Calculated properties

wolframite NiWO4 by hybrid DFT (HSE06) (remark: not the ground state; without LO-TO splitting) -> ω_max(Γ) 915 1/cm [experiment: highest zone-centre phonon = 892 cm⁻¹ (monoclinic wolframite, single crystal, 300 K, polarized Raman scattering)]
BaSi2 (P6/mmm), -1% biaxial strain in the (11-20) plane by DFT-PBEsol (remark: without LO-TO splitting) -> ω_max(Γ) 436 1/cm [experiment: BaSi2 (orthorhombic, Pnma): highest zone-centre phonon = 486 cm⁻¹ (film, Raman microscopy)]
In3BP4 (Pmm2) by PET-MAD-S 1.6 (machine-learned potential) (remark: without LO-TO splitting) -> ω_max(Γ) 642 1/cm
Sr2PdPt (R3m) by DFT-PBEsol (remark: without LO-TO splitting) -> ω_max(Γ) 200 1/cm
SnGe4SSe4 (R3m), -3% uniaxial strain along [0001], other dimensions held by DFT (r2SCAN) (remark: without LO-TO splitting) -> ω_max(Γ) 253 1/cm
SnCuGe (F-43m) by DFT-PBEsol (remark: without LO-TO splitting) -> ω_max(Γ) 152 1/cm
In3BN3P (P3m1), (11-20) in-plane biaxial strain of +2%, no out-of-plane cell relaxation by MACE-MPA-0 (machine-learned potential) (remark: without LO-TO splitting) -> ω_max(Γ) 742 1/cm
Zn3Ga2Se6 (R3), uniaxially strained by +2% along [0001] by DFT (r2SCAN) (remark: without LO-TO splitting) -> ω_max(Γ) 248 1/cm
GaAl2Sb3 (P3m1) by PET-OMAD-S (machine-learned potential) (remark: without LO-TO splitting) -> ω_max(Γ) 321 1/cm
Y3RuZn2 (P4/mmm) by hybrid DFT (HSE06) (remark: without LO-TO splitting) -> ω_max(Γ) 200 1/cm
PbGe2 (Imm2), with the lattice vectors of SnGe2 by DFT (r2SCAN) (remark: without LO-TO splitting) -> ω_max(Γ) 277 1/cm
CdSnSe2 (P4/mmm), with the lattice vectors of CdPbSe2 by hybrid DFT (HSE06) (remark: without LO-TO splitting) -> ω_max(Γ) 104 1/cm
Rb2AgRhH6 (P-3m1), (0001) in-plane biaxial strain of -4.5%, no out-of-plane cell relaxation by r2SCAN+D3(BJ)-ATM (remark: without LO-TO splitting) -> ω_max(Γ) 1856 1/cm
Sn3GeS6Se2 (P3m1) by r2SCAN+rVV10 (remark: without LO-TO splitting) -> ω_max(Γ) 364 1/cm
CsTlGeCl5Br (Imm2) by DFT (LDA) (remark: without LO-TO splitting) -> ω_max(Γ) 297 1/cm
CsZnTlF4 (I4mm) by PET-MAD-S 1.6 (machine-learned potential) (remark: without LO-TO splitting) -> ω_max(Γ) 407 1/cm
SrRhO3 (Imma) by DFT (r2SCAN) (remark: without LO-TO splitting) -> ω_max(Γ) 598 1/cm
PtNi2Si2 (P4/mbm) by DFT-PBEsol (remark: without LO-TO splitting) -> ω_max(Γ) 422 1/cm
Ga5PAsSb3 (R3m), with the lattice vectors of Al5PAsSb3 by SevenNet-0 (machine-learned potential) (remark: without LO-TO splitting) -> ω_max(Γ) 317 1/cm
Sr2Mg2Zn2Si3Ge (C2), on the lattice of Sr2Mg2Au2Si3Ge by DFT-PBEsol (remark: without LO-TO splitting) -> ω_max(Γ) 374 1/cm
Ir2PtNiAl2 (P4mm) by DFT (r2SCAN) (remark: without LO-TO splitting) -> ω_max(Γ) 393 1/cm
Cs2SrCaBr6 (Fm-3m) by hybrid DFT (HSE06) (remark: without LO-TO splitting) -> ω_max(Γ) 199 1/cm
Ba2MgInZn2Ga4 (C222) by DFT-PBEsol (remark: without LO-TO splitting) -> ω_max(Γ) 243 1/cm
Ba2Zn4Bi3P (C222), (001)-plane biaxial strain: -1.5% by DFT (r2SCAN) (remark: without LO-TO splitting) -> ω_max(Γ) 211 1/cm